{"formula": "Ti₄Ru₂NiAl₉ intermetallic", "sg": "P4mm, no. 99", "case": "neutral Ti monovacancy (site 4 of 4), 32 atoms per supercell", "xc": "r2SCAN+SOC", "density of states within about 0.4 eV of the Fermi level [states/eV per atom]": 0.602}
{"formula": "SrPd₂InSn intermetallic", "sg": "P4/nmm, no. 129", "case": "(100) facet, 7.0 Å thick film", "xc": "DFT (PBEsol)", "density of states within about 0.2 eV of the Fermi level [states/eV per atom]": 0.558}
{"formula": "strontium molybdenum fluoride (SrMoF₆)", "sg": "Fm-3m, no. 225", "case": "(001) facet, 13.0 Å thick film", "xc": "hybrid DFT (HSE06)", "largest spin moment on one atom [μB]": 1.296}
{"formula": "Ta₃WCo₈ intermetallic", "sg": "P3m1, no. 156", "case": "Hf-on-Ta substitution (next to 12 Co, 1 Ta and 3 W), 1 out of 9", "xc": "r2SCAN+SOC", "remark": "doubtful: it includes the strain energy of another functional's geometry", "substitution energy [eV]": -0.13}
{"formula": "NbPt3", "sg": "Pmmn", "measured": "a = 4.564, b = 5.534 Å (cell quoted from ICSD 645212, on the paper's own axes)", "xc": "DFT (r2SCAN)", "lattice constant a [Å]": 4.592, "lattice constant b [Å]": 5.573, "lattice constant c [Å]": 4.896, "density [g/cm³]": 17.97, "mean distance to the nearest neighbour [Å]": 2.780, "mean distance from Pt to its 12 nearest neighbours [Å]": 2.810}
{"formula": "scandium indium manganese selenide (ScInMnSe₃)", "sg": "Cmcm, no. 63", "xc": "DFT (PBEsol)", "remark": "not the ground state; without LO-TO splitting", "highest zone-center phonon [cm-1]": 279}
{"formula": "Ta3Nb2C2N3", "sg": "P3m1", "case": "neutral N vacancy (next to 6 Ta), 40-atom cell", "xc": "TM", "density of states within about 0.4 eV of the Fermi level [states/eV per atom]": 0.440}
{"formula": "YScGa intermetallic", "sg": "P4/nmm, no. 129", "case": "(100) facet, 6.4 Å thick film", "xc": "DFT (PBEsol)", "density of states within about 0.2 eV of the Fermi level [states/eV per atom]": 1.605}
{"formula": "Pd2Si", "sg": "P31m", "case": "W substituting for Pd (4-fold site), 1 in 18", "xc": "DFT (r2SCAN)", "density of states within about 0.4 eV of the Fermi level [states/eV per atom]": 0.330}
{"formula": "ordered Hf₀.₅Ti₁.₅CAs", "sg": "P3m1, no. 156", "case": "(11-20) facet, 4.8 Å thick film", "xc": "r2SCAN+SOC", "density of states within about 0.2 eV of the Fermi level [states/eV per atom]": 0.400}
{"formula": "Mo3S2Se4", "sg": "Cm", "xc": "r2SCAN+D3(BJ)", "hole mass (harmonic mean over directions) [m_e]": 0.840}
{"formula": "AsSe₂", "sg": "C2, no. 5", "case": "freestanding sheet, thickness of 2 layers", "xc": "rVV10", "cleavage energy [J/m2]": 0.43}